## Pa$_{3}$Os$_{2}$RhP$_{3}$ (P$\bar{6}$m2)
r2SCAN meta-GGA results
volume per atom: 18.2 Å³ per atom

## LuAuGe (P6$_{3}$mc)
r2SCAN meta-GGA results
incompressibility: 107 GPa

## RbNi$_{3}$O$_{6}$ (C2/m)
r²SCAN+rVV10 results
calculated band gap: 0.48 eV

## Mn$_{2}$CoCuAs$_{2}$ (I$\bar{4}$2d)
r2SCAN meta-GGA results
maximum atomic magnetic moment μ$_{max}$: 3.80 μB
magnetization: 1.03 T
absolute spin polarisation at the Fermi level: 97 %
FM stabilisation energy against the most favourable competing order: 151 meV per magnetic atom

## Ba2SrPb2O7 (Pca21)
r2SCAN meta-GGA results
volume per atom: 16.5 Å³ per atom

## SrBe$_{2}$N$_{2}$ (P$\bar{3}$m1)
r²SCAN+rVV10 results
ρ: 4.38 g cm⁻³
E$_{coh}$: 4.86 eV atom⁻¹

## Hg2As3I (C2/c)
r²SCAN+D4 results
volume per atom: 26.9 Å³ per atom

## MgMnSi (P4/nmm)
r2SCAN meta-GGA results
maximum atomic magnetic moment μ$_{max}$: 3.30 μB
magnetization: 0.00 T
absolute spin polarisation at the Fermi level: 0.0 %
FM stabilisation energy against the most favourable competing order: -76 meV per magnetic atom

## NbMn2Ge2 (I4/mmm)
r2SCAN meta-GGA results
magnetization M: 1.08 Bohr magnetons per atom

## cubic LaCoO3 (Pm-3m)
r2SCAN meta-GGA results
E$_{f}$: -2.48 eV atom⁻¹
experimental value: LaCoO3 (R-3c): formation enthalpy = -1232 kJ/mol (powder, 298.15 K, acid solution calorimetry)

## TlLuO$_{2}$ (P$\bar{3}$m1)
HSE06+D3 results
volume per atom: 16.0 Å³ per atom

## α-Na$_{2}$IrO$_{3}$
r2SCAN meta-GGA results
remark: the magnetic order is undecided
maximum atomic magnetic moment μ$_{max}$: 0.45 μB
magnetization: 0.00 T
absolute spin polarisation at the Fermi level: 0.0 %
FM stabilisation energy against the most favourable competing order: -1 meV per magnetic atom
experimental value: ordered moment = 0.22 μB (for Ir, zigzag order, neutron diffraction)

## Nd$_{2}$CuZn (Pm$\bar{3}$m)
r2SCAN meta-GGA results
remark: 4f moments left out; the magnetic order is undecided
magnetization M: 0.09 Bohr magnetons per atom

## Mg$_{5}$SeS$_{4}$ (I4/m)
r²SCANh results
volume per atom: 18.1 Å³ per atom

## ReO3-type CaHfF$_{6}$
r2SCAN meta-GGA results
ρ: 3.59 g cm⁻³
decomposition energy (negative if stable): 26 meV atom⁻¹
E$_{coh}$: 5.85 eV atom⁻¹

## Li$_{3}$Mg$_{2}$ZnN$_{3}$ (I$\bar{4}$m2)
r2SCAN meta-GGA results
magnetization M: 0.00 Bohr magnetons per atom

## Li$_{4}$Mn$_{3}$CrO$_{8}$ (R$\bar{3}$m)
r²SCAN+rVV10 results
ρ: 4.39 g cm⁻³
decomposition energy (negative if stable): 63 meV atom⁻¹
E$_{coh}$: 4.94 eV atom⁻¹

## Li$_{2}$Sr$_{2}$LaN$_{3}$ (P3m1)
rev-vdW-DF2 results
ρ: 4.00 g cm⁻³
DOS at the Fermi level: 0.763 per eV per atom

## SrNiF$_{5}$ (C2/m)
r²SCAN+U results
E$_{f}$: -2.92 eV atom⁻¹

## Li$_{2}$CuRe$_{3}$O$_{12}$ (I422)
r2SCAN meta-GGA results
calculated minimum direct energy gap: 1.90 eV

## Ba$_{4}$AuPbBi (I2$_{1}$2$_{1}$2$_{1}$)
DFT (PBE) results
volume per atom: 42.6 Å³ per atom

## MgMnS$_{3}$ (Fddd)
r²SCAN+rVV10 results
volume per atom: 18.6 Å³ per atom

## Ti$_{4}$Ta$_{3}$V (Im$\bar{3}$m)
r2SCAN meta-GGA results
incompressibility: 118 GPa

## TlPH$_{4}$I$_{4}$ (I4$_{1}$/a)
HSE06+D3 results
calculated band gap: 2.09 eV

## MgCoH$_{3}$ (Pm$\bar{3}$m)
r²SCAN linear response results
magnon bandwidth from linear-response theory: 600 meV
Weiss temperature from linear-response exchange parameters: -1400 K
magnon velocity from linear response: 170.4 km s⁻¹

## FeBr2F (P42/mmc)
r²SCAN+rVV10 results
ρ: 4.39 g cm⁻³
decomposition energy (negative if stable): 31 meV atom⁻¹
E$_{coh}$: 3.49 eV atom⁻¹

## CuFeF$_{6}$ (R$\bar{3}$)
HSE06 hybrid DFT results
E$_{f}$: -2.09 eV atom⁻¹

## LiGaGeSe$_{4}$ (I$\bar{4}$)
r²SCAN+rVV10 results
E$_{f}$: -0.72 eV atom⁻¹

## ZrPdCuIn (F$\bar{4}$3m)
r2SCAN meta-GGA results
volume per atom: 17.1 Å³ per atom

## alpha-SnO (P4/nmm)
rev-vdW-DF2 results
magnetization M: 0.00 Bohr magnetons per atom

## VF$_{2}$ (P$\bar{3}$m1)
r²SCAN+U results
calculated minimum direct energy gap: 2.89 eV

## Na2MgSe2 (Pbcn)
HSE06 hybrid DFT results
calculated minimum direct energy gap: 3.20 eV